First-principles data

Task: estimate the LDA result for trigonal ordered Rb0.5K2.5P in #156.
Answer: volume 33 Å³/atom

Task: estimate the PBEsol result for In3B2As5 in Imm2.
Answer: volume 21 Å³/atom

Q: What does SCAN+rVV10 give for hexagonal RbIn2TlSe4 in #187 (+2% biaxial strain in the (10-10) plane)?
A: The volume is 28 Å³/atom.

Q: What does r2SCAN+D4+SOC give for BaAl2Se2Te2 in Cccm?
A: The volume is 32 Å³/atom.

Q: What does PBEsol give for SrHfSe3 in P-1?
A: The volume is 27 Å³/atom.

Task: estimate the LDA result for orthorhombic dicopper tin trisulfide (Cu2SnS3) in #44.
Answer: volume 19 Å³/atom
In experiments on Cu2SnS3 (Cc), the volume is 20.11 Å³/atom (diffraction).

Q: What does PBEsol give for tetragonal Ga2SbTe4 in #87?
A: The volume is 30 Å³/atom.

Q: What does rigid-ion Morse (force field) give for cubic Sr6ZrO8 in #225 (at 4 GPa)?
A: The volume is 17 Å³/atom.

Q: What does PBEsol give for rhombohedral PtSe in #160?
A: The volume is 19 Å³/atom.

Q: What does LDA give for 3R-tungsten disulfide in #160 (+2.4% uniaxial strain along [1-100])?
A: The volume is 17 Å³/atom.
Measurements on unstrained WS2 (R3m) find a volume of 17.74 Å³/atom (diffraction).

Q: What does HISS give for orthorhombic NbRh5 in #65 (-2.4% biaxial strain in the (001) plane)?
A: The volume is 14 Å³/atom.

Task: estimate the LDA result for tetragonal KAgTe in #129.
Answer: volume 28 Å³/atom

Task: estimate the GFN1-xTB (tight binding) result for rhombohedral ordered Bi2Se0.5Te2.5 in #166.
Answer: volume 29 Å³/atom

Q: What does HSE06+D3(BJ) give for triclinic ordered TiS2Br1.5Cl0.5 in #1?
A: The volume is 22 Å³/atom.

Task: estimate the GFN1-xTB (tight binding) result for InGaAl4P6 in P3m1 (-3% biaxial strain in the (0001) plane).
Answer: volume 21 Å³/atom

Q: What does PET-OMAD-S (machine-learned potential) give for trigonal ordered In0.5Al0.5N in #156 (at 2 GPa)?
A: The volume is 13 Å³/atom.